## FeSn₂ (I4/mcm)
r²SCAN results
remark: not the ground state
density of states within about 0.2 eV of the Fermi energy: 0.432 states/eV per atom
DOS spin polarization near EF: -6.99 %
largest atomic spin magnetic moment: 2.140 μB
lab value: ordered moment = 1.7 μB (for Fe, 5 K, magnetic structure in MAGNDATA)

## Mg₃ZnS₄ (Pm3̄m), neutral vacant zinc site (VZn), 32-atom supercell, elemental reference states
PBEsol results
E_f: 2.44 eV

## CoNiH2 (P4/mmm)
LDA (VWN) results
magnetization M: 0.28 Bohr magnetons per atom

## LaMnSi (P4/nmm), neutral vacant manganese site (VMn), 24 atoms per supercell
PBE results
mean radial displacement of the defect's first coordination shell (positive outward): -0.252 Å
maximum change in position of a host atom: 0.357 Å

## InGaAl₂O₆ (R3)
PBEsol results
atomic volume: 9.8 Å^3/atom

## Y₆Tl₂SiC (Fm3̄m)
PBEsol results
D_calc: 6.246 g/cm³
average nearest-neighbour interatomic distance: 2.670 Å
unit-cell edge length a: 10.15 Å
mean separation ⟨d⟩ between carbon and its 6 closest neighbors: 2.407 Å
mean separation ⟨d⟩ between silicon and its 6 closest neighbors: 2.666 Å

## Ni₃S₄ (I4₁/amd), neutral sulfur on the nickel site (SNi) (4-fold site), 28 atoms per supercell
LDA results
density of states within about 0.4 eV of the Fermi energy: 0.534 states/eV per atom

## BaMg2Bi2 (P-3m1), neutral Bi vacancy, under +1.5% of biaxial strain in the (0001) plane, 30-atom cell, from the pure elements
PBE results
remark: doubtful
E_f: 2.75 eV

## SiGe₃ (P6̄m2), neutral vacant germanium site (VGe) (site 2 of 3), Si-rich environment, 32 atoms per supercell
SevenNet-l3i5 (machine-learned potential) results
E_f: 1.48 eV

## tetragonal PbTiO₃ (P4mm), antimony at the titanium position (SbTi), 1-in-8 doping, with +2% equibiaxial strain parallel to (001)
PBE+U results
remark: doubtful
total spin magnetic moment of the cell: 0.003 μB
largest atomic spin magnetic moment: 0.002 μB

## MgZnSnGeO6 (R3)
PBEsol results
remark: doubtful
hole conductivity effective mass (directional harmonic mean): 2.390 m₀

## rutile MgF₂, neutral native fluorine interstitial (Fᵢ), in-plane strain: -2.4% biaxial, plane: (001), cell size: 24 atoms, μ_Mg at the Mg-rich limit
PBEsol results
E_f: 6.85 eV